PBE+D3(BJ) gives WMoS₄ (Pm) ((001) in-plane biaxial strain of +2.25%, no out-of-plane cell relaxation) (remark: doubtful) a CBM effective mass of 0.55 m0.

LDA gives 2H-WSSe (P63mc) a CBM effective mass of 0.46 m0.

WC predicts that CaCd2P2 (P-3m1) (-1.6% uniaxial strain along [11-20]) has a calculated minimum direct energy gap of 0.792 eV. In experiments on unstrained CaCd2P2 (P-3m1), the band gap is 1.58 eV (powder, photoluminescence).

PBE predicts that Cs2AgAuI3Cl3 (Amm2) (Amm2 order with 67% unlike pairs) has a volume of 39 A^3/atom.

AM05 predicts that Pb2ZrTiO6 (P4mm) (remark: doubtful: it includes the strain energy of another functional's geometry) has an energy difference ΔE with respect to the P4/mmm phase of -30.11 meV per atom.

r2SCAN gives a sheet of Sb2S3 (-2% uniaxial strain in its plane, at right angles to a shortest lattice vector) an E_vac − E_VBM of 5.5 eV.

PBEsol predicts that Ta₃Zr₂CrN₆ (P3m1) has an average DOS within approximately ±0.4 eV of the Fermi level of 0.437 states/eV per atom, a spin polarisation of the electronic states near the Fermi level of 11.09 % and a maximum atom-resolved spin moment of 2.248 μB.

PBE+D2 gives Nb₂O₅ (Pbam) (remark: doubtful: it includes the strain energy of another functional's geometry) an energy difference ΔE with respect to the Pmm2 phase of 52.32 meV per atom.

PBE predicts that In₃AlNSb₃ (Pmm2) has an average DOS within approximately ±0.2 eV of the Fermi level of 0.207 states/eV per atom.

PET-OMat-S (machine-learned potential) gives Al₃SbAs₂ (Imm2) (remark: without LO-TO splitting) a highest phonon wavenumber at q = 0 (without LO–TO splitting) of 343 1/cm.

PBEsol gives W₆PtCo (Pm-3) (remark: doubtful) a maximum atom-resolved spin moment of 1.118 μB.

PBE gives InGa₅As₂N₈ (P-42m) an average DOS within approximately ±0.4 eV of the Fermi level of 0.150 states/eV per atom.

PET-MAD-S 1.6 (machine-learned potential) gives Ca₂PtZn (Amm2) (uniaxial [010] strain of -0.8%) a volume of 24 A^3/atom.

HSE06 predicts that Cd₃HgZnTe₅ (Cm) has a calculated minimum direct energy gap of 1.325 eV.

PBE predicts that ZrSiC₂ (P6₃mc) (ε_biax = -1.2% in the (0001) plane) has a direction-averaged hole mass m_h (harmonic mean) of 0.619 m0.

SCAN predicts that La₃Ni₂ (R-3) (remark: doubtful: it includes the strain energy of another functional's geometry) has an E_f of -0.2 eV per atom.

r²SCAN+D3(BJ)-ATM predicts that wurtzite AlN (P63mc) (+1.2% shear strain between [0001] and [1-100]) has a calculated band-gap energy of 4.9 eV. Experimentally, unstrained AlN (wurtzite, P63mc) has a band gap of 6.2 eV (298 K).

PET-OMat-S (machine-learned potential) gives K₂SbNbO₆ (Pmm2) (ε_biax = -3% in the (100) plane) a strain energy E_s of 26.92 meV per atom and a ⟨σ_∥⟩ (tension positive) of -11.97 GPa.

rev-vdW-DF2 gives h-BN (P63/mmc) (-1.5% uniaxial strain along [0001]) a calculated minimum direct energy gap of 3.458 eV. In the lab, BN (hexagonal (layered), P63/mmc) shows a smallest direct gap of 6.42 eV (film, 300 K, photocurrent excitation spectroscopy).

MACE-MPA-0 (machine-learned potential) gives CdZn₃S₄ (P3m1) a volume of 22 A^3/atom.

LDA predicts that RuIrCuAg (P4mm) has an average DOS within approximately ±0.2 eV of the Fermi level of 0.613 states/eV per atom and an average Fermi velocity of 4.364 10⁵ m/s.

PET-OMat-S (machine-learned potential) predicts that NiAg₃ (Cmmm) has an E_f of 0.2 eV per atom.

LAK predicts that Mg₃CdZn₂O₆ (Cm) (ε_biax = -1% in the (001) plane) has a CBM effective mass of 0.30 m0.

HSE06@PBE predicts that Ba2ZrS4 (I4/mmm) (-0.5% biaxial strain in the (001) plane) has a calculated minimum direct energy gap of 1.743 eV.

PBE gives Zn₂CdGa₂GeO₈ (Cm) (uniaxial [010] strain of -1%) (remark: doubtful) a direction-averaged hole mass m_h (harmonic mean) of 2.258 m0.

HSE06@PBE predicts that MgCdSn2P4 (I-4) (+2% biaxial strain in the (001) plane) has a calculated band-gap energy of 1.5 eV.

PBE gives CoB (Pnma) (5 GPa) a calculated band-gap energy of 0.0 eV. Experimentally, CoB (Pnma) at ambient pressure has a band gap of 0 eV (a metal, no gap).

PBE gives RbNaHI (P4mm) (-1% uniaxial strain along [001]) a unit-cell edge length a of 4.349 angstrom, a cell parameter along the c axis of 7.382 angstrom, a density of 2.811 g/cm3, an average nearest-neighbor distance of 2.682 angstrom, a shortest H–neighbor distance in the first coordination shell of 2.191 angstrom and a maximum first-shell H–neighbour separation r_max of 2.191 angstrom.

PBE predicts that NaNdS₂ (R-3m) ((0001) in-plane biaxial strain of +1%, no out-of-plane cell relaxation) has an average nearest-neighbor distance of 2.884 angstrom, a shortest Nd–neighbor distance in the first coordination shell of 2.841 angstrom and a maximum first-shell Nd–neighbour separation r_max of 2.841 angstrom.

r2SCAN predicts that AuGaO₂ (P3m1) has an average Fermi velocity of 1.340 10⁵ m/s.

PET-OMat-S (machine-learned potential) predicts that VCrP8 (C2) has a lowest optical phonon frequency at Γ (imaginary shown as negative) of 143.8 1/cm.

PET-OMat-S (machine-learned potential) predicts that TiNbCAs (R3m) (remark: without LO-TO splitting) has a highest phonon wavenumber at q = 0 (without LO–TO splitting) of 585 1/cm.